Simulation summary

- tetragonal ordered Ba0.5Sr0.5TiO3 [No. 99]: PBEsol+U calculated smallest direct gap 2.862 eV; vs experiment: Ba0.5Sr0.5TiO3 (alloy, Pm-3m): smallest direct gap = 3.96 eV (film, optical transmittance)
- cubic Si [No. 206]: PBE (remark: doubtful) shear modulus (Hill average) 66.18 GPa, Young's modulus (Hill average) 157.5 GPa, Poisson's ratio (Hill average) 0.190, Vickers hardness (empirical estimate) 9.993 GPa, longitudinal speed of sound in a polycrystal 8.268 km/s, transverse speed of sound in a polycrystal 5.115 km/s; vs experiment: Si (Fd-3m): shear modulus = 66.2 GPa, transverse speed of sound = 5.34 km/s; Si (diamond structure, Fd-3m): longitudinal speed of sound = 8433 m/s; Si (diamond, Fd-3m): Knoop hardness = 1150 kgf/mm², or 11.28 GPa (300 K); Si (phase not stated): Young's modulus = 160 GPa (membrane material), Poisson's ratio = 0.22 (single crystal, listed for {111} silicon)
- tetragonal Ni6SbS2 [No. 107]: r2SCAN volume 13.1 Å³ per atom
- Ga3AlN4 [P3m1], +1.6% uniaxial strain along [0001]: PBEsol mean transverse strain -0.293 %
- trigonal GaAl2N3 [No. 156]: PBE+D3(BJ) calculated smallest direct gap 2.981 eV; vs experiment: GaAl2N3 (alloy, P63mc): band gap = 4.87 eV (film, optical transmittance and reflectance)
- BiSb5Se3Te6, two-dimensional crystal: PBEsol electron effective mass 0.09 electron masses
- GaAlAs2 [P3m1]: PBEsol volume 22.8 Å³ per atom
- Sr2ZrNbO6 [P4/mmm]: optB88-vdW volume 14.0 Å³ per atom
- orthorhombic VMo4 [No. 69], -4.5% [100] uniaxial strain, lateral dimensions fixed: PBE density of states within about 0.2 eV of the Fermi level 0.578 states/eV per atom, energy relative to the unstrained cell 48.89 meV/atom, uniaxial stress, positive in tension -23.27 GPa
- tetragonal LaTi2TaO8 [No. 119]: revPBE (remark: doubtful) hole mass (harmonic mean over directions) 1.458 m_e
- MoP [P63/mmc], +3% biaxial strain in the (10-10) plane: r2SCAN density of states within about 0.2 eV of the Fermi level 0.417 states/eV per atom
- Ta2W4CN5 [P3m1]: r2SCAN formation energy -0.45 eV per atom
- tetragonal Mg2Cu3O5 [No. 119]: MACE-MPA-0 (machine-learned potential) formation energy -1.41 eV per atom
- monoclinic ordered Ge1.5Si1.5N4 [No. 6], +1% axial strain in the [001] direction: PBEsol+D3(BJ) electron effective mass 0.37 electron masses
- tetragonal ordered W0.5Mo0.5O3 [No. 123], under an applied pressure of 16 GPa: vdW-DF-cx volume 13.1 Å³ per atom
- BiSb3Te6 [Pm]: PBE+D3(BJ) lattice constant a 7.455 Å, lattice constant b 4.299 Å, lattice constant c 10.30 Å, density 6.945 g/cm³, mean distance to the nearest neighbour 3.030 Å, β of the conventional cell 104.0 °